DFT results

rVV10 predicts that NbZrSTe3 (space group P3m1) has a c33 of 45.69 GPa, a c44 of 14.22 GPa and a Poisson's ratio from the Hill-averaged bulk and shear moduli of 0.252.
WC predicts that Sn3SeTe2 (space group P-3m1) (on the lattice of Pb3SeTe2) has a computed electronic band gap of 0.00 eV.
r²SCAN-L gives 2H-SiC (space group P63mc) (started as wurtzite) a computed E_g^dir of 4.291 eV. Experiment gives SiC (cubic, F-43m) a smallest direct gap of 6.0 eV (300 K).
AM05 gives Ag6GeSO8 (space group I41/amd) a computed electronic band gap of 0.00 eV.
LDA+U predicts that RbTiPO5 (space group Pna21) (at 10 GPa) (remark: doubtful) has a m_e* of 2.14 mₑ.
HISS predicts that AgAl4 intermetallic (space group R-3m) (-3.6% uniaxial strain along [1-100], other dimensions held) has a mean density of states in a window of roughly ±0.2 eV centred on E_F of 0.240 states/eV per atom, a strain energy per atom of 12.29 meV per atom and a stress along the uniaxial loading direction (positive for tension) of -6.895 GPa.
DFT-PBEsol gives InGaPSb (space group R3m) (+1.5% uniaxial strain along [11-20]) a strain energy per atom of 1.271 meV per atom and a stress along the uniaxial loading direction (positive for tension) of 1.038 GPa.
DFT-HSE06 predicts that cotunnite (PbCl2) (space group Pnma) has a computed E_g^dir of 5.048 eV and a reciprocal of the direction-averaged inverse hole effective mass of 1.671 mₑ. Experimentally, it has a band gap of 4.86 eV (probably a direct gap, at an unstated temperature, from optical spectra, on microcrystals embedded in NaCl).
r²SCAN+rVV10 predicts that HfMoSn2Se8 (hafnium molybdenum tin selenide) (space group C2/m) (-2.25% biaxial strain in the (010) plane, other dimensions held) has a mean density of states in a window of roughly ±0.4 eV centred on E_F of 0.356 states/eV per atom, a DOS spin polarization near E_F of 43.71 %, a largest local magnetic moment (spin contribution) of 1.715 Bohr magnetons, a strain energy per atom of 7.989 meV per atom and a mean in-plane stress (negative in compression) of -2.330 GPa.
DFT-r2SCAN gives L12 Pt3Sn (space group Pm-3m) (+2% uniaxial strain along [111]) a computed electronic band gap of 0.00 eV.
MS2 predicts that ordered Cs0.75Na0.25S (space group Immm) has a m_e* of 0.58 mₑ.
DFT-HSE06 gives Cs2MgSnTe4 (cesium magnesium tin telluride) (space group I-42m) a heat of formation of -0.89 eV atom⁻¹.
PET-OMat-S (machine-learned potential) gives Sr2NiO3F (space group P4/nmm) an average volume per atom of 14.0 Å³/atom.
PET-OMAD-S (machine-learned potential) predicts that TiNb2WC4 (titanium niobium tungsten carbide) (space group R3m) has a c44 of 180.3 GPa, a Poisson's ratio from the Hill-averaged bulk and shear moduli of 0.278, a longitudinal wave velocity of the polycrystalline aggregate of 7.240 km s⁻¹, a speed of sound (shear waves, polycrystal) of 4.014 km s⁻¹ and a Debye temperature Θ_D from the average sound velocity of 607.3 K.
DFT-r2SCAN predicts that wurtzite CdS (+1.5% shear strain between [0001] and [11-20]) has a strain energy per atom of 0.261 meV per atom and a shear stress of 0.219 GPa.
GFN1-xTB (tight binding) predicts that Sn (space group Cmcm) (-1.5% biaxial strain in the (001) plane) has an average volume per atom of 36.7 Å³/atom. Experimentally, unstrained Sn (I41/amd) has a volume of 27.05 Å³/atom (diffraction).
DFT-r2SCAN predicts that InBiSe2 (space group Pm) has an average volume per atom of 28.0 Å³/atom.
AM05 predicts that ordered Mg0.4Zn0.6S0.8Se0.2 (space group I-4m2) has a heat of formation of -0.93 eV atom⁻¹.
PBEsol+DMFT predicts that IrNiFe2Ag3 intermetallic (space group Cm) has a largest persistent d-electron local moment in the paramagnet of 2.705 Bohr magnetons and a largest instantaneous d-electron local moment of 2.853 Bohr magnetons.
DFT-PBEsol predicts that ordered In0.5Ga0.5P (space group P3m1) (+0.75% biaxial strain in the (0001) plane) has an average volume per atom of 23.0 Å³/atom.
PBEsol+D3 predicts that ordered Mg0.25Hg0.75S (space group R3m) (remark: doubtful: it includes the strain energy of another functional's geometry) has a heat of formation of -0.71 eV atom⁻¹.
DFT-PBEsol gives V5CuFe4 (space group P4/mmm) a net spin moment of 0.10 μB per atom.
r²SCAN+D3(BJ) gives Mg2ScAs2 (magnesium scandium arsenide) (space group P-3m1) (-3% biaxial strain in the (10-10) plane, other dimensions held) a mean density of states in a window of roughly ±0.2 eV centred on E_F of 0.415 states/eV per atom, a strain energy per atom of 20.35 meV per atom and a mean in-plane stress (negative in compression) of -5.750 GPa.
DFT-r2SCAN gives TaNb2VN4 (tantalum niobium vanadium nitride) (space group Pmm2) (at 3 GPa) a d_max from Ta to its first coordination shell of 2.176 angstrom and a ΔV/V of -0.872 %.